In experiments on TeO2 (P41212), the volume is 14.66 Å³/atom (diffraction). We ran r2SCAN on paratellurite (TeO2) and found that its volume is 15 Å³ per atom. When CsCl-type CuY is calculated with B3LYP, the volume is 22 Å³ per atom. Experiment gives YbCl2 (Pbca) a volume of 25.61 Å³/atom (diffraction). We ran B3LYP on YbCl2 in Pbca and found that its volume is 27 Å³ per atom. In experiments on PdSe2 (Pbca), the volume is 21.20 Å³/atom (diffraction). When orthorhombic PdSe2 is calculated with HSE06+D3, the volume is 21 Å³ per atom. When Nb3Br8 (R-3m) is measured, the volume is 25.64 Å³/atom (diffraction). When β-Nb3Br8 is calculated with RPBE (remark: it relaxed far from the starting structure), the volume is 34 Å³ per atom. Measurements on Ba6Al4B14O33 (P-1) find a volume of 12.44 Å³/atom (290 K, diffraction). We ran r2SCAN+D4 on Ba6Al4B14O33 in P-1 and found that its volume is 12 Å³ per atom. We ran rev-vdW-DF2 on alpha-Nb2C in Pnma and found that its volume is 14 Å³ per atom. Measurements on KSbSe2 (P-1) find a volume of 30.48 Å³/atom (diffraction). When KSbSe2 in P-1 is calculated with PBE+D3, the volume is 30 Å³ per atom. When NaBr (Fm-3m) is measured, the volume is 26.64 Å³/atom (diffraction). When rock-salt NaBr in Fm-3m is calculated with PET-OMat (a learned potential that was trained on PBE), at its own relaxed structure and not DFT's, the volume is 27 Å³ per atom. In experiments on Zr (P63/mmc), the volume is 23.28 Å³/atom (diffraction). We ran HSEsol on alpha-Zr in P63/mmc and found that its volume is 23 Å³ per atom. In experiments on InKS2 (C2/c), the volume is 27.91 Å³/atom (diffraction). When InKS2 in C2/c is calculated with HSEsol, the volume is 28 Å³ per atom. Measurements on Cs4GeP4Se12 (Pca21) find a volume of 32.01 Å³/atom (293 K, diffraction). When Cs4GeP4Se12 in Pca2_1 is calculated with r2SCANh, the volume is 34 Å³ per atom.